Simulation summary

With DFT-PBE, we obtain for BaTiO3 (Amm2) (+1.5% uniaxial strain along [100]) a longest Ti bond length in the first coordination shell of 2.221 Å and a mean ε_trans of -0.658 %. Calculations on ordered Mg0.5Zn0.5O (Cm, monoclinic) (Cm order with 50% unlike pairs) with HSE06@PBE yield a calculated electronic band gap of 3.71 eV. As measured, Mg0.5Zn0.5O (alloy, P63mc) has a band gap of 4.5 eV (film). With DFT-PBEsol, we obtain for Nb2MoWFe8 (P3m1) (remark: doubtful) a mean atomic volume of 12.1 Å³/atom. Calculations on ordered In0.5Al0.5N (Cm, monoclinic) with HSE06@PBE yield a calculated direct band gap of 2.310 eV. In the lab, In0.5Al0.5N (alloy, wurtzite, P63mc) shows an optical gap of 2.56 eV (film, sputtered on sapphire, degenerate n-type 10^20-10^21 cm-3, Burstein-Moss shifted).